[GGA-PBE] InGaSSe, Cd substituting for In in a sheet, 1 in 9: unit-cell edge length a = 3.887 Å, distance between the outermost atomic planes = 5.038 Å, average bond length at the dopant site (4 nearest neighbors) = 2.581 Å, relative variation of the area per atom = 1.128 %
[GGA-PBEsol] spinel nickel germanate: unit-cell edge length a = 8.204 Å, mass per unit volume = 6.112 g cm⁻³, average distance from each atom to its closest neighbor = 1.867 Å, mean Ge–neighbor distance (4 nearest neighbors) = 1.798 Å [measured: a = 8.2 Å (spinel)]
[rev-vdW-DF2] TaMoS4 (space group P-6m2): unit-cell edge length a = 3.246 Å, c lattice constant = 12.25 Å
[PBE+D3(BJ)] InGaS2 (space group P-6m2), Cd substituting for In, 12.5% Cd: unit-cell edge length a = 3.747 Å, c lattice constant = 15.45 Å, average bond length at the dopant site (4 nearest neighbors) = 2.574 Å, ΔV_atom/V_atom = -1.109 %
[GGA-PBE] GeSi5N8 (space group Pm), C incorporated on the N sublattice (site 3 of 8), 1 in 16: unit-cell edge length a = 7.752 Å, unit-cell parameter b = 2.976 Å, c lattice constant = 7.745 Å, average bond length at the dopant site (3 nearest neighbors) = 1.834 Å, ΔV_atom/V_atom = 1.259 %
[GGA-PBE] Cd5SSe2Te2 (space group R3m), In substituting for Cd (next to 1 Se and 3 Te), 20% In: unit-cell edge length a = 4.482 Å, c lattice constant = 56.12 Å, average bond length at the dopant site (4 nearest neighbors) = 2.893 Å, ΔV_atom/V_atom = 3.245 %
[r2SCAN meta-GGA] TiNbSi4 (space group P21/m): unit-cell edge length a = 7.084 Å, unit-cell parameter b = 3.577 Å, c lattice constant = 7.117 Å, mass per unit volume = 4.812 g cm⁻³, average distance from each atom to its closest neighbor = 2.499 Å, lattice parameter β (conventional cell) = 104.4 °
[GGA-PBEsol] δ′-Ti2N (space group I41/amd): unit-cell edge length a = 4.108 Å, c lattice constant = 8.775 Å, mass per unit volume = 4.923 g cm⁻³, average distance from each atom to its closest neighbor = 2.031 Å, shortest interatomic distance d_min = 2.031 Å [measured: a = 4.14, c = 8.805 Å (δ', 298 K, nominal composition, outside single-phase range); Ti2N (P42/mnm): density = 4.91 g/cm³ (X-ray density)]
[GGA-PBEsol] LaBN2 (space group P-1), C incorporated on the N sublattice (site 5 of 6), 1 in 12: unit-cell edge length a = 6.527 Å, unit-cell parameter b = 6.886 Å, c lattice constant = 7.780 Å, d_avg (doped site to nearest atom) = 1.512 Å, ΔV_atom/V_atom = 0.798 %
[GGA-PBEsol] Na3As (sodium arsenide) (space group P63/mmc): unit-cell edge length a = 5.043 Å, c lattice constant = 8.981 Å [measured: a = 5.098, c = 9 Å (AsNa3 type (hP8))]
[GGA-PBEsol] TeSO6 (space group R-3), Nb incorporated on the Te sublattice, 1 in 4: unit-cell edge length a = 4.685 Å, c lattice constant = 12.28 Å, average bond length at the dopant site (6 nearest neighbors) = 1.959 Å, ΔV_atom/V_atom = 2.143 %
[GGA-PBE] C15 Zn2Hf: unit-cell edge length a = 7.342 Å [measured: a = 7.32 Å (diffraction)]
[GGA-PBEsol] W4Ge3Si5 (space group Cm): unit-cell edge length a = 8.586 Å, unit-cell parameter b = 3.241 Å, c lattice constant = 12.57 Å
[GGA-PBEsol] CoPdGe2 (space group P21): unit-cell edge length a = 4.763 Å, unit-cell parameter b = 4.729 Å, c lattice constant = 4.908 Å, mass per unit volume = 9.333 g cm⁻³, average distance from each atom to its closest neighbor = 2.389 Å, lattice parameter β (conventional cell) = 90.05 °
[GGA-PBEsol] AlGaIn2N4 (space group I-4), Si incorporated on the In sublattice (site 2 of 2), 1 in 8: unit-cell edge length a = 4.693 Å, c lattice constant = 9.209 Å, average bond length at the dopant site (4 nearest neighbors) = 1.815 Å, ΔV_atom/V_atom = -2.348 %
[GGA-PBE] ZnMgSiGeO6 (space group R3), Sb incorporated on the Mg sublattice, 1 in 4: unit-cell edge length a = 4.973 Å, c lattice constant = 14.40 Å, average bond length at the dopant site (6 nearest neighbors) = 2.303 Å, ΔV_atom/V_atom = 6.237 %